Calculated properties

FeB4 [Pnnm], (010) surface, 5.3 Å film
functional: r²SCAN
remark: doubtful
electron work function: 5.71 eV

Al4AsP3 [P-43m], neutral As interstitial, 32-atom cell
functional: r²SCAN
largest single-site spin moment (m_max): 0.190 μ_B

Al2Ni [I4/mmm], zinc substituting for aluminum, on 1 of 18 sublattice sites
functional: rev-vdW-DF2
mean density of states in a window of roughly ±0.4 eV centred on E_F: 0.260 states/eV per atom

TiWSiGe [Pmm2], neutral antisite germanium on the tungsten sublattice, 32-atom supercell, referenced to the pure elements
functional: r²SCAN
ΔE_f: 1.16 eV

Rh2CuS4 [I41/amd], antimony substituting for copper, on 1 of 4 sublattice sites
functional: PBE
remark: doubtful
mean density of states in a window of roughly ±0.4 eV centred on E_F: 0.321 states/eV per atom

PtTiSi2(100) surface [Pmn21], film thickness 3.5 Å
functional: PBEsol
average distance from each atom to its closest neighbor: 2.391 Å
geometric slab thickness excluding atomic radii: 1.919 Å
shortest nearest-neighbor distance: 2.354 Å

Zr3S4Se2 [C2/m]
functional: r2SCAN+D3(BJ)
formation enthalpy: -1.78 eV atom⁻¹

TiTaAl6 [C2/m]
functional: PBEsol
formation enthalpy: -0.37 eV atom⁻¹

In3AsSb2 [I-4m2], (100) surface, 9.0 Å film
functional: PBEsol
electron affinity χ: 4.01 eV

ordered In0.5Al0.5P0.5Sb0.5(11-20) surface [R3m], film thickness 8.5 Å
functional: r²SCAN
average distance from each atom to its closest neighbor: 2.467 Å
geometric slab thickness excluding atomic radii: 7.221 Å
shortest nearest-neighbor distance: 2.308 Å

Cs2FI [R-3m]
functional: PBEsol
formation enthalpy: -2.35 eV atom⁻¹

In2S3 (indium(III) sulfide) [R-3], (11-20)-oriented surface, film thickness 6.5 Å
functional: LDA
IP: 6.45 eV

ordered Ga0.5Al0.5N(11-20) surface [P3m1], film thickness 4.8 Å
functional: PBEsol+D3(BJ)
electron affinity χ: 3.97 eV

LaRu2As2 [I4/mmm], (100) surface, 8.4 Å film
functional: PBEsol
mean density of states in a window of roughly ±0.2 eV centred on E_F: 0.710 states/eV per atom

AlGaO3 [R32]
functional: r²SCAN
calculated largest gap near E_F: 4.474 eV
calculated HOMO-LUMO gap: 4.474 eV
experiment: AlGaO3 (alloy, R-3c): band gap = 6.45 eV (film, XPS energy-loss onset)

CuTiSb [P63/mmc]
functional: PBE
cell parameter a: 4.523 Å
c-axis length: 5.786 Å

ordered W0.5Mo0.5SeTe [Pmn21]
functional: r2SCAN+D3(BJ)
formation enthalpy: -0.37 eV atom⁻¹

C [R-3m], sheet, 3 layers
functional: LDA
remark: doubtful
electron work function: 4.52 eV
experiment: C (graphene, P63/mmc): work function = 4.39 eV (monolayer, threshold X-PEEM)

InBPSb(11-20) surface [P3m1], film thickness 7.8 Å
functional: PBEsol
electron affinity χ: 4.00 eV

AlTaHfC [P-3m1], oxygen substituting for carbon (next to 6 Ta), on 1 of 8 sublattice sites
functional: SevenNet-0 (machine-learned potential)
substitution energy E_sub: -0.72 eV

α-germanium selenide [Pnma]
functional: r²SCAN
calculated band gap E_g: 0.83 eV
experiment: band gap = 1.2 eV (optical)

Ti3SrBa2O9 [P4mm], gallium substituting for titanium (site 3 of 3), on 1 of 6 sublattice sites
functional: PBE
substitution energy E_sub: 5.82 eV

Bi3SbS2Te4 [Cm], (010) surface, 6.3 Å film
functional: LDA
IP: 5.12 eV

ordered NiGe0.5Si0.5(010) surface [Pmc21], film thickness 5.7 Å
functional: RPBE
electron work function: 3.89 eV